Computed values

* C$_3$N$_4$Ti$_8$ (C2/m): r²SCAN+rVV10 shear modulus of elasticity 185 GPa, elastic modulus 449 GPa
* InNa$_2$O$_{12}$P$_3$Ti (Cc): HSE06 theoretical direct band gap 4.14 eV
* Ag$_2$CuSbTe$_4$ (I$\bar{4}$2m): HSEsol volume per atom 30 Å3/atom
* K$_2$O$_8$RbTbV$_2$ (P$\bar{3}$m1): TASK (remark: 4f levels left out) excess of the minimum direct energy gap over E$_g$ (DFT, TASK functional) 0.10 eV
* Ag3Ge5P6 (I-43m): HSE06 a-axis lattice thermal conductivity at 300 K (BTE, HSE06) 0.73 W/m-K, κ$_L$ along b at 300 K (BTE, HSE06) 0.73 W/m-K, lattice thermal conductivity along the c axis at 300 K (BTE, HSE06) 0.73 W/m-K, phonon MFP at 50% of cumulative κ$_L$ at 300 K from the HSE06 Boltzmann transport equation 4.7 nm, HSE06-BTE ratio of four-phonon to total scattering for heat-conducting modes at T = 300 K 19.3 %, largest principal value of the lattice thermal conductivity tensor at 300 K (HSE06, phonon BTE) 0.73 W/m-K; vs experiment: thermal conductivity 1.2 W/(m K) (300 K, lattice part, approximate value), thermal conductivity 1.2 W/(m K) (300 K, approximate, described as mainly lattice part)
* C$_3$Mo$_2$Zr$_2$ (C2/m): r2SCAN degree of cancellation of the positive thermal expansivity contribution by negative-γ phonon modes at T = 300 K (r2SCAN meta-GGA) 0.00 %, fully quasi-harmonic mean linear thermal expansivity at T = 300 K computed with r2SCAN 5.3 ×10⁻⁶ K⁻¹
* Pb3SnTe4 (R-3m): r²SCAN+rVV10 net spin moment 0.0 Bohr magnetons per atom
* AsCuTe (Pnma), wavelength: 2500, thickness: 10: r²SCAN+rVV10 b* 0.0, chroma √(a*² + b*²) 1, solar absorptivity of a planar surface 59 %, daylight transmittance at a film thickness of 10 nm 34 %, width of the energy window where the principal components of Re ε differ in sign 0.00 eV, difference in %R between polarizations (λ = 2500 nm) 25 points
* Ca$_3$F$_2$Sn (Cmcm): HSE06 theoretical energy band gap 1.5 eV
* Sc2Mg3Ni2 (Cmmm), (010) surface, no spin: r2SCAN γ$_{surf}$ 0.9 J/m^2
* Er$_2$O$_4$Sr (Pnma): r2SCAN (remark: 4f moments left out) net spin moment 0.0 Bohr magnetons per atom
* Ca$_3$GaN$_3$ (P6$_3$/m): HSE06, on the structure from r²SCAN, of the electrons alone, at long wavelengths HSE06 birefringence 0.276, index of refraction calculated with HSE06 2.301
* CrO$_6$TaTi (P4$_2$nm): HSE06 theoretical energy band gap 3.5 eV
* rock-salt NZr (Fm$\bar{3}$m), spin-orbit: if heavy: linear response in r²SCAN EPC constant λ 0.84; vs experiment: electron–phonon coupling constant 0.627 (by McMillan's formula from the critical temperature)
* layered perovskite O$_4$Sr$_2$V: r²SCAN, from the optical spectrum conduction-electron plasma energy 2.23 eV
* Mg2ZnSeS2 (Cmc21): r²SCAN's bands fitted to HSE06's (with spin-orbit coupling) E$_g$ used (HSE06+SOC) 3.79 eV